Computed values

formula, symmetry, system, functional, remark, result, expt.
beta′-molybdenum trioxide, -, interstitial Cu (Cu_i), r2SCAN meta-GGA, may include the filling of a band, binding energy of one added Cu atom -0.13 eV, -
Na2Hf6P3Te6, P-31m, (0001) face, r2SCAN+rVV10, -, work function 1.7 eV, -
Ni3GeSi5, P3m1, -, r2SCAN meta-GGA, -, magnetic moment 0.0 μB per atom, -
Ca4MgTe5, R-3m, -, a fit to the RPA's screening (on r2SCAN's bands), -, inverse range of the screening 1.18 Å⁻¹, -
Li4InGa3O8, P4332, -, r2SCAN+rVV10, -, formation energy -2.2 eV per atom, -
CdZn4Be3Se8, Cmm2, -, r2SCAN meta-GGA, -, formation energy -0.8 eV per atom, -
CaNb2Se4, Pbcm, (010) surface, r2SCAN+rVV10, -, surface energy 0.9 J/m², -
strontium peroxide (SrO2), I4/mmm, (0 0 1) face, r2SCAN meta-GGA, -, surface energy 0.3 J/m², -
Ge9O16, P1, -, r2SCAN meta-GGA, -, density 5.91 g/cm³; energy above competing phases 39 meV/atom; cohesive energy 4.92 eV/atom, -
Ni5TlGa2, I4/mmm, -, r2SCAN meta-GGA, -, formation energy -0.1 eV per atom, -
Ti6AlGeN2, R32, nonmagnetic calculation, r2SCAN meta-GGA, -, density 5.01 g/cm³; cohesive energy 5.56 eV/atom; states at Fermi level 0.828 per eV per atom, -
Zr3Si2AsS3, Pmmn, -, r2SCAN meta-GGA, -, magnetic moment 0.0 μB per atom, -
Sr16Ti15PoO48, R-3, -, r2SCAN meta-GGA, -, volume 12 Å³ per atom, -
Ca7Mg16BeF48, Cm, (1 1 0) face, r2SCAN meta-GGA, -, surface energy 0.7 J/m², -
Ti3Ga2B4, P-6m2, -, r2SCAN meta-GGA, -, density 5.21 g/cm³; energy above competing phases 80 meV/atom; cohesive energy 5.77 eV/atom; states at Fermi level 0.40 per eV per atom, -
TiNi, Imma, -, r2SCAN meta-GGA, -, calculated band gap 0.0 eV, "TiNi (phase not stated): band gap = 0 eV (metallic, no gap)"
Mg5Zn2As2Te4, P-3m1, -, r2SCAN+rVV10, -, bulk modulus 58 GPa, -
CaIrO3-type magnesium metagermanate, -, -, r2SCAN meta-GGA, -, volume 9 Å³ per atom, "MgGeO3 (C2/c): volume = 10.88 Å³/atom (293 K, diffraction)"
RuBe5, F-43m, -, r2SCAN meta-GGA, -, volume 9 Å³ per atom, -
Mn9Fe11Ge12, C2/m, interstitial H, r2SCAN meta-GGA, -, binding energy of one added H atom -0.46 eV; volume that one added H atom takes up 2.7 Å³; change of the cell's net moment with one H atom added 0.06 μB; net moment lost on adding one H atom -0.06 μB, -
Zr7SnO16, P-1, (1 0 1) face, r2SCAN meta-GGA, -, surface energy 1.3 J/m², -
MgZnBe2Te4, P21, -, HSE06 hybrid DFT, -, calculated band gap 2.8 eV, -
Ti20C16N3, P4/m, nonmagnetic calculation, r2SCAN meta-GGA, -, density 4.93 g/cm³; cohesive energy 7.05 eV/atom; states at Fermi level 0.209 per eV per atom, -
ordered Sn0.25Ge0.75O2, Immm, (0 1 1) face, r2SCAN meta-GGA, -, adsorption energy of H on an anion 0.06 eV, -